Computed values

hexagonal Y2O3 (space group P-3m1, No. 164), biaxially strained by -0.5% in the (0001) plane
functional: PET-OMat-S (machine-learned potential)
V/N: 14 Å³ per atom
measured: unstrained Y2O3 (Ia-3): volume = 14.81 Å³/atom (diffraction)

FeCo2NiB4 (space group Pm, No. 6), biaxially strained by +2% in the (010) plane
functional: PET-OMat-S (machine-learned potential)
V/N: 8 Å³ per atom

h-WO3 (space group P6/mmm, No. 191)
functional: MACE-MPA-0 (machine-learned potential)
V/N: 16 Å³ per atom
measured: volume = 14.99 Å³/atom (diffraction)

Ge2Fe2O5 (space group P-3m1)
functional: rev-vdW-DF2
V/N: 12 Å³ per atom

ZrSiC2 (space group P3m1)
functional: r2SCAN
V/N: 13 Å³ per atom

NaPO3 (space group R-3c, No. 167)
functional: MACE-MPA-0+D3(BJ) (machine-learned potential)
V/N: 8 Å³ per atom
measured: NaPO3 (P21/c): volume = 13.12 Å³/atom (diffraction)

ScGaO3 (space group R3c), at 2.5 GPa
functional: CHGNet 0.3.0 (machine-learned potential)
V/N: 11 Å³ per atom

FeMnNi (space group Fmm2), +2% uniaxial strain along [100]
functional: PET-OMat-S (machine-learned potential)
remark: doubtful: it relaxed to a cell whose proportions differ from the given one's by over 8%
V/N: 11 Å³ per atom